{"compound": "PbGe3O8", "space_group": "C2/m", "system": "-0.8% uniaxial strain along [010]", "method": "PET-OMat-S+D3(BJ) (machine-learned potential)", "average volume per atom [A^3/atom]": 10.7}
{"compound": "Mo2CaO5", "space_group": "Pmmn", "method": "SevenNet-l3i5 (machine-learned potential)", "remark": "doubtful: it relaxed to a cell whose proportions differ from the given one's by over 8%", "average volume per atom [A^3/atom]": 15.1}
{"compound": "Cs2I3BrF2", "space_group": "I4mm", "method": "N12", "average volume per atom [A^3/atom]": 38.7}
{"compound": "Ga5OsU", "space_group": "P4/mmm", "method": "DFT (LDA)", "average volume per atom [A^3/atom]": 17.2}
{"compound": "Ni3Fe8Mn", "space_group": "Pmmm", "system": "under 2.5 GPa", "method": "MEAM (force field)", "average volume per atom [A^3/atom]": 11.5}
{"compound": "CdAu4Hf", "space_group": "C2/m", "method": "MACE-MPA-0 (machine-learned potential)", "average volume per atom [A^3/atom]": 19.0}
{"compound": "Mo5Ta3", "space_group": "Imm2", "method": "DFT-PBEsol", "average volume per atom [A^3/atom]": 16.1}
{"compound": "W3CrB4", "space_group": "Imm2", "system": "-0.75% uniaxial strain along [100]", "method": "MACE-MPA-0 (machine-learned potential)", "average volume per atom [A^3/atom]": 9.9}
{"compound": "Cu2YMg", "space_group": "P63/mmc", "system": "under 20 GPa", "method": "DFT (r2SCAN)", "average volume per atom [A^3/atom]": 15.4}
{"compound": "Y6As5S", "space_group": "C2/m", "system": "+3% biaxial strain in the (001) plane", "method": "DFT (r2SCAN)", "average volume per atom [A^3/atom]": 25.0}
{"compound": "C12H12S4", "space_group": "P21/c", "system": "at 0.5 GPa", "lab value": "C12H12S4 (P21/c) at ambient pressure: volume 10.66 Å³/atom (296 K, diffraction)", "method": "r2SCAN+D3(BJ)-ATM", "average volume per atom [A^3/atom]": 9.8}
{"compound": "WRu3", "space_group": "Imm2", "system": "-1.5% uniaxial strain along [001]", "method": "PET-OMAD-S (machine-learned potential)", "average volume per atom [A^3/atom]": 13.8}